DFT results

ScTaO₄ (P4̄m2) / r²SCAN (remark: doubtful: it includes the strain energy of another functional's geometry) / formation energy from the elements -3.36 eV atom⁻¹
InS (P-6m2), -1.5% biaxial strain in the (0001) plane / LDA / volume 24.5 A^3/atom [experiment: unstrained InS (Pnnm): volume = 23.29 Å³/atom (diffraction)]
In6AlBN8 (P-42m) / PBEsol / ρ 6.585 g/cm³ / ⟨d_NN⟩ 1.918 Å / unit-cell edge length a 4.726 Å / unit cell dimension c 9.470 Å / ⟨d_NN⟩ (Al site, 4-fold coordination) 1.918 Å
TiTa₂AlC₂ (P3m1), [112̄0]–[0001] shear strain: +3.38% / PBEsol / DOS within ~0.4 eV of E_F 0.332 states/eV per atom / E_strained − E_unstrained 7.570 meV per atom / shearing stress (τ) 5.543 GPa
GaB₃N₂P₂ (P3m1) / r2SCAN+rVV10 / theoretical E_gap 0.74 eV
Al₇Te₁₀ (R32), ε_biax = -1% in the (101̄0) plane / PBEsol / volume 31.1 A^3/atom
Cu₂Cr₂PAs (P4mm), [110]–[001] shear strain: +1.8% / LDA / DOS within ~0.2 eV of E_F 0.476 states/eV per atom / spin polarisation in the vicinity of the Fermi level 2.36 % / largest atomic spin magnetic moment 2.826 Bohr magnetons
Sr₂WCrO₆ (Fmmm) / PBE+U / volume 12.8 A^3/atom
KLaTi₂O₆ (Amm2), ε_biax = +0.5% in the (001) plane / PET-OMAD-S (machine-learned potential) / E_strained − E_unstrained 0.620 meV per atom / mean in-plane stress σ_∥ (positive = tensile) 1.653 GPa
Y₃Pd₄ (R3̄), uniaxially strained by +4.5% along [0001] / PBEsol / DOS within ~0.4 eV of E_F 0.531 states/eV per atom / E_strained − E_unstrained 11.79 meV per atom / uniaxial stress (tension positive) 4.069 GPa
LiHTa2O6 (R3) / SevenNet-l3i5 (machine-learned potential) / volume 11.5 A^3/atom
BAlNSb (Pmm2) / PBE / ρ 4.851 g/cm³ / ⟨d_NN⟩ 1.902 Å / unit-cell edge length a 2.776 Å / unit-cell edge length b 3.810 Å / unit cell dimension c 5.617 Å / ⟨d_NN⟩ (N site, 2-fold coordination) 1.571 Å